- CaLaBiZrO6 in R3, #146: r²SCANh calculated bandgap 4.60 eV
- LaSn in Cmcm, #63: PBEsol density of states N(E) averaged over approximately E_F ± 0.2 eV 0.828 states/eV per atom, average Fermi velocity 3.245 10⁵ m/s
- Ti2Co3NiAl10 in Amm2, #38: r2SCAN density of states N(E) averaged over approximately E_F ± 0.4 eV 0.416 states/eV per atom
- SrPtSi3 in I4mm, #107: PET-OMat-S (machine-learned potential) lowest zone-center optical phonon frequency (negative if imaginary) 117.3 cm⁻¹
- Zr2RuNiBi2 in I-42d, #122: LC-ωPBE calculated E_g (direct) 4.747 eV, Hill shear modulus 82.36 GPa, E_VRH 210.5 GPa, elastic stiffness constant C11 279.9 GPa, elastic stiffness constant C12 96.16 GPa, elastic stiffness constant C13 97.54 GPa
- CsAlSe2 in C2/c: DD-r²SCANH calculated E_g (direct) 4.822 eV
- TiAl2 in Pmmn, #59, +1.5% equibiaxial strain in (001): r2SCAN atomic volume 16.7 A^3/atom; vs lab value: unstrained TiAl2 (Cmmm): volume 16.09 Å³/atom (diffraction)
- CrRh2Ni9 in P4/mmm, #123: MACE-MPA-0 (machine-learned potential) compression modulus 211 GPa